First-principles data

Q: What does PBEsol give for Na2Ge2Se5 in Cmcm, no. 63?
A: The first-shell Se bond distance (max.) is 2.397 angstrom.

Task: estimate the LDA result for Al2NiTa in Fm-3m, no. 225.
Answer: density of states N(E) averaged over approximately E_F ± 0.2 eV 0.811 states/eV per atom and ⟨v_F⟩ 3.033 10⁵ m/s

Q: What does PBE give for an isolated sheet of NaNbCl6 (sodium hexachloroniobate)?
A: The electron affinity χ is 5.32 eV.

Task: estimate the PBE result for PbMnO3 in R3m, no. 160 (with the lattice vectors of MnSnO3).
Answer: highest spin moment of any atom 2.690 μB

Task: estimate the PBEsol result for α′-InAg3 (at 15 GPa).
Answer: ⟨v_F⟩ 13.17 10⁵ m/s, polarization-averaged intraband plasma energy 8.899 eV and ρ_0λ averaged over transport directions 8.479 10⁻¹⁶ Ω m²

Q: What does optB88-vdW give for LuCdSn in F-43m?
A: The density of states N(E) averaged over approximately E_F ± 0.2 eV is 0.671 states/eV per atom and the ⟨v_F⟩ is 5.855 10⁵ m/s.

In experiments on Zn0.8Mg0.2O (alloy, Fm-3m), the smallest direct gap is 4.73 eV (film, abstract says band gap).
Task: estimate the r2SCAN0 result for Zn4MgO5 in C2/m, no. 12 (under biaxial strain of -1.5% in the (001) plane).
Answer: calculated E_g^dir 4.817 eV

Q: What does MS2 give for GeSi5 in P3m1, no. 156?
A: The average volume per atom is 20.5 Å^3/atom.

Q: What does PBE give for SnTiPbSrO6 in P4/nmm, no. 129?
A: The ρ is 7.016 g/cm3, the nearest-neighbor distance averaged over all atoms is 2.152 angstrom, the unit-cell edge length a is 5.726 angstrom and the unit-cell parameter c is 8.047 angstrom.

Q: What does TPSS give for ε-iron monosilicide (under biaxial strain of -1% in the (111) plane)?
A: The average volume per atom is 10.6 Å^3/atom.

Task: estimate the PBE+D3(BJ) result for Mo4S5Se3 in P3m1, no. 156 (under biaxial strain of +2.4% in the (0001) plane) (remark: doubtful: the gap is so narrow that the bands may be inverted).
Answer: directionally averaged hole effective mass (harmonic mean) 0.753 mₑ

In the lab, CsBr (Pm-3m) shows a bulk modulus of 15.8 GPa (295 K, average of room-temperature measurements in Landolt-Börnstein).
Q: What does WC give for CsCl-type cesium bromide in Pm-3m, no. 221?
A: The bulk elastic modulus is 17 GPa.

In the lab, unstrained C (diamond, Fd-3m) shows an electronic permittivity of 5.9 and a refractive index of 2.417 (white light). In the lab, unstrained C (graphite, P63/mmc) shows a size of the birefringence of 0.5 (single crystal).
Q: What does PBE give for C in Fd-3m (+1.5% biaxial strain in the (111) plane, other dimensions held)?
A: The min. optical phonon freq. at Γ (imag. as negative) is 1240 cm⁻¹, the mean high-frequency relative permittivity is 5.912, the n_avg (long-wavelength limit, mean over directions) is 2.432 and the birefringence (n_e − n_o) is -0.037.

Q: What does PBE give for ZnInGe in F-43m (on the lattice of LiInGe)?
A: The density of states N(E) averaged over approximately E_F ± 0.2 eV is 0.498 states/eV per atom and the ⟨v_F⟩ is 9.310 10⁵ m/s.

Task: estimate the SevenNet-l3i5 (machine-learned potential) result for Co3Mn in P4/mmm, no. 123.
Answer: θ_D from elastic constants 529.5 K

In the lab, unstrained HgSe (F-43m) shows a highest zone-centre phonon of 133 cm⁻¹ (90 K, Raman scattering).
Task: estimate the PBE result for wurtzite HgSe in P63mc (on the lattice of CdSe) (remark: without LO-TO splitting).
Answer: highest optical phonon frequency at Γ 172 cm⁻¹